crystal & space group & system & theory & result & observed \\
\hline
stannite Cu$_{2}$ZnGeSe$_{4}$ & - & +2.25% biaxial strain in the (110) plane & DFT (r2SCAN) & a 5.598 Å; c 11.44 Å; density 5.385 g/cm^3; avg. NN distance r$_{NN}$ 2.427 Å; distance from selenium to the closest atom in its first coordination shell 2.417 Å; maximum distance from Se to its first-shell neighbors 2.517 Å & unstrained Cu2ZnGeSe4 (I-42m): a = 5.606 Å (reported as stannite, Cu/Zn disorder likely, X-ray diffraction); unstrained Cu2ZnGeSe4 (stannite, I-42m): density = 5.48 g/cm³ (pycnometry) \\
Ca2Ga2O5 & Ima2 & -1% biaxial strain in the (001) plane & DFT (r2SCAN) & a 14.47 Å; unit-cell parameter b 5.533 Å; c 5.405 Å; density 4.597 g/cm^3; avg. NN distance r$_{NN}$ 1.970 Å; distance from calcium to the closest atom in its first coordination shell 2.296 Å & - \\
Au-Ni-In-Sn compound AuNi$_{2}$InSn$_{4}$ & P-3m1 & +1% biaxial strain in the (11-20) plane & DFT (PBEsol) & atomic volume 20.5 Å^3/atom & - \\
CoFe & Cmme & +1.12% shear strain between [010] and [100] & DFT (PBEsol) & magnetization M 2.09 Bohr magnetons per atom & CoFe (Pm-3m): net moment = 2.42 μB/atom (at room temperature, by vibrating sample magnetometry, on an annealed powder) \\
rutile MgF2 & P42/mnm & +2% biaxial strain in the (110) plane & DFT (LDA) & E$_{strain}$ 7.048 meV/atom; mean in-plane normal stress in the tension-positive convention 4.935 GPa & - \\
C24H15F6O8PSe8 & P-1 & - & HSE06+D3(BJ) & calculated direct band gap 0.178 eV & - \\
hafnium zirconium titanium oxide (Hf$_{4}$ZrTi$_{3}$O$_{4}$) & Cm & +1.6% biaxial strain in the (010) plane & hybrid DFT (HSE06) & calculated band gap 0.00 eV & - \\
NbWSe4 & Pm & - & r2SCAN+D3(BJ) & density 7.774 g/cm^3; avg. NN distance r$_{NN}$ 2.541 Å; a 5.858 Å; unit-cell parameter b 3.383 Å; c 6.687 Å; cell angle beta (conventional cell) 107.2 degrees & - \\
La-Y-Zn-Ga compound LaY$_{3}$Zn$_{3}$Ga & R-3m & R-3m order with 25% unlike pairs & hybrid DFT (HSE06) & calculated band gap 0.00 eV & - \\
Hg-Sn-Bi compound HgSnBi$_{2}$ & P4/mmm & - & DFT (r2SCAN) & electronic DOS in a window of about ±0.4 eV centered on the Fermi energy 0.477 states/eV per atom & - \\
Fe-Pt compound Fe$_{3}$Pt & P2/m & - & rev-vdW-DF2 & magnetization M 2.11 Bohr magnetons per atom & Fe3Pt (Cu3Au type, Pm-3m): saturation moment per atom = 2.24 μB (0 K, ordered state) \\
SnHf$_{2}$SSe$_{5}$ & Cm & - & r2SCAN+D3(BJ) & calculated band gap 0.66 eV & - \\